First-principles data

Formula	Space group	System	Theory	Remark	Result	expt.
Ga2SnI6	R3, no. 146	two-dimensional structure, 4 ML	r²SCAN+D3(BJ)	doubtful	me* 0.62 mₑ	-
PdSe2	Pa-3	-	PBEsol	-	DOS within ~0.4 eV of EF 0.591 states/eV per atom	-
Sc2Pt4AlSi(010)	Amm2, no. 38	t_film = 7.1 Å	PBEsol	-	E_surf 1.96 J/m^2	-
La5IrGa2	Pbam, no. 55	-	r²SCAN	-	DOS within ~0.4 eV of EF 0.982 states/eV per atom	-
PdFeCl4	I-4	neutral Fe-on-Pd antisite, 24-atom cell	r²SCAN	-	total magnetization of the cell 20 Bohr magnetons; largest atomic spin magnetic moment 3.613 Bohr magnetons	-
CdHgZnSe3(010)	Cm, no. 8	t_film = 6.3 Å	LDA	-	ionization energy 5.62 eV	-
MgSiO3 ilmenite	-	Pt_Si, 1 out of 8	r²SCAN+D3(BJ)-ATM	doubtful: it includes the strain energy of another functional's geometry	energy of substitution 7.58 eV	-
Pt3S4Te2	C2/m, no. 12	neutral V_S, vs. pure elements, 27 atoms/cell	PET-MAD-S 1.6 (machine-learned potential)	doubtful: it includes the strain energy of another functional's geometry	ΔEf 2.01 eV	-
Fe3O4	I4_1/amd, no. 141	-	AM05+U	-	DOS within ~0.4 eV of EF 0.309 states/eV per atom; spin polarisation near the Fermi level -100 %; largest atomic spin magnetic moment 4.294 Bohr magnetons	Fe3O4 (Fd-3m): ordered moment 3.82 μB (for Fe, A site, polarized neutron diffraction)
Ti2Si3	Fmmm	Zr substituting for Ti (11-fold site), 1 in 12	HSE06	doubtful: it includes the strain energy of another functional's geometry	energy of substitution -0.53 eV	-
Mn2Ga2Si(0001)	P-3m1, no. 164	t_film = 10.0 Å	rMS-RPBEl	-	DOS within ~0.2 eV of EF 0.520 states/eV per atom; spin polarisation near the Fermi level -44.94 %; largest atomic spin magnetic moment 3.317 Bohr magnetons	-
HfNbCoGe2	C2/m, no. 12	-	r²SCAN	-	mass density 10.12 g/cm^3; nearest-neighbor distance averaged over all atoms 2.438 Å; lattice parameter a 9.473 Å; lattice constant b 3.929 Å; length of lattice vector c 9.452 Å; conventional unit cell angle β 117.5 degrees	-
Sc4Pt2Ag(0001)	R-3m, no. 166	t_film = 7.4 Å	r²SCAN	-	E_vac − EF 2.75 eV	-
FeIr6Ga5	C2/m, no. 12	-	PBEsol	-	DOS within ~0.4 eV of EF 0.624 states/eV per atom; spin polarisation near the Fermi level -43.68 %; largest atomic spin magnetic moment 3.122 Bohr magnetons	-
CoPtNi3Al3	Pm, no. 6	neutral V_Al (site 2 of 3), vs. pure elements, 24 atoms/cell	r²SCAN	-	ΔEf 3.18 eV	-
PdCu2In	P4/mmm, no. 123	neutral Pd_In, 32-atom supercell	HSE06	-	DOS within ~0.4 eV of EF 0.268 states/eV per atom	-
SrPtIn(10-10)	P-62m, no. 189	t_film = 6.6 Å	r²SCAN+SOC	doubtful: it includes the strain energy of another functional's geometry	E_surf 0.82 J/m^2	-
WAs2	C2/m, no. 12	Fe_W, 1 out of 12	r²SCAN	-	energy of substitution 0.81 eV	-
WMo(111)	Fd-3m, no. 227	t_film = 3.6 Å	TM	-	DOS within ~0.2 eV of EF 2.047 states/eV per atom	-
Sc2SeSTe	Cm, no. 8	-	rVV10	-	enthalpy of formation -1.58 eV per atom	-
Mo3P	C2, no. 5	As_P, 1 out of 8	PBEsol	-	energy of substitution 1.42 eV	-
NaLiPbGeCl6	R3, no. 146	-	r²SCAN	-	me* 1.11 mₑ	-
TbPtP(11-20)	P-6m2, no. 187	t_film = 10.2 Å	PBEsol	-	E_surf 1.59 J/m^2	-
Ni2AgCuIn2	P3m1, no. 156	-	PBEsol	-	bulk modulus K 133 GPa	-
Sr2Ta2O7	C2/m	N substituting for O (3-fold site), 1 in 21	SCAN+rVV10	-	total magnetization of the cell 1 Bohr magnetons; largest atomic spin magnetic moment 0.568 Bohr magnetons	-
FePd2Ni5	Pbam	Mn substituting for Fe, 1 in 4	HISS	-	DOS within ~0.4 eV of EF 0.213 states/eV per atom; spin polarisation near the Fermi level -20.87 %; total magnetization of the cell 35.35 Bohr magnetons; largest atomic spin magnetic moment 4.272 Bohr magnetons	-
MgZn3O4	Cmcm, no. 63	neutral V_Zn (site 1 of 2), 32-atom supercell	r²SCAN	-	computed width of the largest electronic gap close to EF 2.062 eV; computed energy gap between occupied and unoccupied states 0.000 eV	Mg0.25Zn0.75O (alloy, wurtzite, P63mc): band gap 3.8 eV (film, 300 K, optical absorption)
Ru2Co3Ni2(010)	Cm, no. 8	t_film = 5.3 Å	HSE06	doubtful	E_vac − EF 4.42 eV	-
Hg2SiTe4	I-42m, no. 121	neutral Hg_Si, vs. pure elements, 35 atoms/cell	vdW-DF2	doubtful: it includes the strain energy of another functional's geometry	ΔEf 1.33 eV	-
Zr4AgZn	P4/mmm, no. 123	-	PBEsol	-	computed VBM–CBM gap 0.00 eV	-
Ta2Ru	P-3m1, no. 164	Hf_Ta (next to 5 Ru and 3 Ta), 1 out of 24	HISS	-	DOS within ~0.4 eV of EF 0.279 states/eV per atom	-
SnGe4Si7	P3m1, no. 156	-	PBE0	doubtful	computed width of the largest electronic gap close to EF 1.047 eV; computed energy gap between occupied and unoccupied states 1.047 eV	-